Computed values

At the PET-OMAD-S (machine-learned potential) level, ordered HgS0.625Se0.375 (P3m1, no. 156) shows an average volume per atom of 26.6 Å³ per atom.
According to PBE, L12 PtCu3 has an average volume per atom of 13.0 Å³ per atom.
According to GFN1-xTB (tight binding), NbWS4 (Cm, no. 8) ((100) biaxial strain, ε = +1.2%) has an average volume per atom of 16.6 Å³ per atom.
When unstrained BeCl2 (Ibam) is measured, the volume is 22.58 Å³/atom (diffraction). According to rev-vdW-DF2, α-beryllium chloride (Ibam, no. 72) (uniaxially strained by +3% along [001]) has an average volume per atom of 22.1 Å³ per atom.
At the MACE-MPA-0 (machine-learned potential) level, BaPbO2 (R-3m) shows an average volume per atom of 24.6 Å³ per atom.
At the LDA level, GaAlAsSb (P3m1) (+0.8% uniaxial strain along [0001]) shows an average volume per atom of 25.2 Å³ per atom.
Experimentally, Al (Fm-3m) has a volume of 16.41 Å³/atom (diffraction). At the EAM (force field) level, hcp Al (P63/mmc) (started as hcp) shows an average volume per atom of 17.0 Å³ per atom.
At the MACE-MPA-0 (machine-learned potential) level, SnS2 (P6222) shows an average volume per atom of 37.5 Å³ per atom.
According to PET-OMAD-S (machine-learned potential), ZrNb3C4 (R-3m, no. 166) ((0001) biaxial strain, ε = -1.5%) has an average volume per atom of 11.2 Å³ per atom.
At the MACE-MPA-0 (machine-learned potential) level, NaTaS3 (Cc) (at 2 GPa) shows an average volume per atom of 21.4 Å³ per atom.
Experimentally, RbGeI3 (Pm-3m) at ambient pressure has a volume of 43.07 Å³/atom (diffraction). According to LDA, RbGeI3 (rubidium germanium iodide) (Pm-3m, no. 221) (at a pressure of 0.5 GPa) has an average volume per atom of 37.5 Å³ per atom.
Measurements on CsF (Fm-3m) find a volume of 27.11 Å³/atom (diffraction). At the MACE-MPA-0 (machine-learned potential) level, NaCl-type cesium fluoride shows an average volume per atom of 28.3 Å³ per atom.